Computed values

MnPt3Fe4 [Pmmm, #47]
functional: HISS
net magnetic moment μ: 2.3 Bohr magnetons per atom

hexagonal FeGe [P6/mmm, #191]
functional: BEEF-vdW
net magnetic moment μ: 0.7 Bohr magnetons per atom
expt.: FeGe (cubic B20, P213): saturation moment per atom = 0.5 μB

H4MnBi3NS6 [R3, #146]
functional: hybrid DFT (HSE06)
net magnetic moment μ: 0.3 Bohr magnetons per atom

TiVNb2S8 [P-3m1]
functional: DFT-LDA
net magnetic moment μ: 0.1 Bohr magnetons per atom